Calculated properties

When TiSi2 (I4/mmm) (on the lattice of TiAl2) is calculated with WC, the calculated band gap is 0.00 eV. Measurements on unstrained TiSi2 (face-centred orthorhombic, Fddd) find a band gap of 0 eV (a metal, no gap).
We ran PBEsol on ordered Ge1.5Si1.5N4 (C2, #5) (+1.6% uniaxial strain along [001]) and found that its lattice constant a is 9.414 Å, its lattice constant b is 6.604 Å, its lattice constant c is 6.682 Å, its density is 4.691 g/cm³, its mean distance to the nearest neighbour is 1.766 Å and its shortest distance from Ge to its first shell of neighbours is 1.835 Å.
When ordered Mg0.25Cd0.125Zn0.625Se (R3m, #160) (-3% biaxial strain in the (0001) plane, other dimensions held) is calculated with PBEsol, the hole mass (harmonic mean over directions) is 0.429 m_e, the energy relative to the unstrained cell is 19.01 meV/atom and the mean in-plane stress, positive in tension is -4.460 GPa.
When Cd3 Se2 Te1 (P3m1, #156) (P3m1 order with 17% unlike pairs) is calculated with PET-OMat-S (machine-learned potential), the energy relative to the P3m1 order with 33% unlike pairs is -0.537 meV/atom.
We ran PBE on Co1 Fe2 Lu2 Si5 (Ibam, #72) and found that its energy of formation is -0.70 eV per atom.
We ran SCAN on Ge1 Si1 Ta1 (P2, #3) (at 8 GPa) and found that its density of states within about 0.4 eV of the Fermi level is 0.321 states/eV per atom.
When alpha-quartz SiO2 (P3221, #154) (-2% biaxial strain in the (0001) plane) is calculated with PET-OMAD-S+D3(BJ) (machine-learned potential), the lowest optical phonon at the zone centre (negative if imaginary) is 136.6 cm⁻¹.
We ran PBE on N2 Nb1 Zr1 (P-6m2, #187) and found that its density of states within about 0.2 eV of the Fermi level is 0.393 states/eV per atom and its mean Fermi velocity is 4.154 10⁵ m/s.
We ran PBEsol on ordered CaHf0.5Zr0.5O3 (P4/mmm, #123) (on the lattice of Sr2HfZrO6) and found that its calculated smallest direct gap is 3.666 eV.
When ordered GeS0.25Se1.75 (C2, #5) (+1.5% biaxial strain in the (010) plane, other dimensions held) is calculated with PBE, the energy relative to the unstrained cell is 1.798 meV/atom and the mean in-plane stress, positive in tension is 0.636 GPa.
When Pb1 Sb2 Te4 (R-3m, #166) is calculated with rev-vdW-DF2, the calculated smallest direct gap is 0.167 eV.
When Te1 Zn1 is calculated with LDA (remark: without LO-TO splitting), the top optical phonon is 194 cm⁻¹. Measurements on it find a highest zone-centre phonon of 177 cm⁻¹ (zinc blende, single crystal, 300 K, off-resonance Raman).
When ordered ZnS0.5Te0.5 (P3m1, #156) (+2.25% shear strain between [1-100] and [11-20]) is calculated with PBE, the calculated band gap is 0.30 eV. As measured, unstrained ZnS0.5Te0.5 (alloy) has a band gap of 2.36 eV.
We ran mBJ on Bi1 Li2 O4 Sb1 (Pmma, #51) and found that its hole mass (harmonic mean over directions) is 0.580 m_e.
We ran PBE on In2 N5 Sc2 Y1 (Cm, #8) (-3% biaxial strain in the (001) plane, other dimensions held) and found that its mean in-plane stress, positive in tension is -14.86 GPa.
We ran PET-MAD-S 1.6 (machine-learned potential) on Mo4 Ti1 (Fmmm, #69) and found that its volume is 15.9 Å³ per atom.
We ran MACE-MPA-0 (machine-learned potential) on Sr2RuNbO6 (P4/mmm) and found that its elastic constant C44 is 55.47 GPa.
When Mo3 N4 Nb1 (P2/m, #10) (-1% uniaxial strain along [001]) is calculated with PBEsol, the density of states within about 0.2 eV of the Fermi level is 0.466 states/eV per atom, the energy relative to the unstrained cell is 2.300 meV/atom and the uniaxial stress, positive in tension is -7.357 GPa.
When CsCl-type TiZn (started as Pmma) is calculated with PW91, the volume is 15.5 Å³ per atom.
When F2 N2 Si1 Ti1 (Cmmm, #65) is calculated with LDA (remark: doubtful; without LO-TO splitting), the top optical phonon is 883 cm⁻¹.
When O5 V2 (Cmmm, #65) is calculated with PBE, the density is 3.702 g/cm³, the mean distance to the nearest neighbour is 1.820 Å, the lattice constant a is 3.639 Å, the lattice constant b is 12.31 Å, the lattice constant c is 3.642 Å and the mean distance from the V site to its 6 nearest neighbours is 1.886 Å. Measurements on O5 V2 (orthorhombic, Pmmn) find a density of 3.35 g/cm³.
We ran PBE on C3 Nb1 Si3 Sn1 (Cm, #8) (on the lattice of GeSi3C3Sn) and found that its density of states within about 0.2 eV of the Fermi level is 0.395 states/eV per atom.
When paraelectric LiNbO3 (R-3c, #167) is calculated with PBEsol, the lowest optical phonon at the zone centre (negative if imaginary) is -199.1 cm⁻¹ and the mean electronic relative permittivity is 6.400. When LiNbO3 (R3c) is measured, the electronic permittivity is 4.5 (single crystal, at 1060 nm, square of refractive index at 1.06 um).
When Na2Co3P2Cl2 (C2/c) is calculated with PET-OMat-S (machine-learned potential) (remark: without LO-TO splitting), the top optical phonon is 439 cm⁻¹.
When anatase TiO2 (I41/amd) (-2% biaxial strain in the (001) plane) is calculated with PBEsol, the calculated smallest direct gap is 2.573 eV. Experimentally, unstrained TiO2 (anatase, I41/amd) has a smallest direct gap of 3.5 eV.
We ran HSE06+D3(BJ) on As1 Bi1 Ga2 (P-4m2, #115) and found that its calculated band gap is 0.00 eV.
When CaFeO2 (P4/mmm) is calculated with PBEsol (remark: doubtful), the lattice constant a is 3.788 Å. In the lab, it shows a = 3.891, c = 3.354 Å (diffraction).
We ran rigid-ion Morse (force field) on SrSnO3 (P4/mbm) and found that its volume is 13.4 Å³ per atom. As measured, SrSnO3 (Pnma) has a volume of 13.07 Å³/atom (diffraction).
We ran PW91 on Al1 Hf2 N3 Ti2 (P-3m1, #164) (at 16 GPa) and found that its density of states within about 0.4 eV of the Fermi level is 0.259 states/eV per atom.
When GaAl3N4 (P3m1) (+1.6% uniaxial strain along [0001]) is calculated with PET-MAD-S 1.6+D3(BJ) (machine-learned potential) (remark: without LO-TO splitting), the top optical phonon is 814 cm⁻¹.
When ordered In0.75Sc0.25N (P3m1, #156) is calculated with PBEsol, the elastic constant C13 is 97.76 GPa, the elastic constant C33 is 193.7 GPa, the elastic constant C44 is 47.83 GPa, the Poisson's ratio (Hill average) is 0.336, the longitudinal speed of sound in a polycrystal is 5.816 km/s and the transverse speed of sound in a polycrystal is 2.891 km/s.
We ran LDA on ordered CuReP0.5As0.5 (P4mm, #99) (on the lattice of Cu2Mn2PAs) and found that its net moment is 0.00 μB per atom.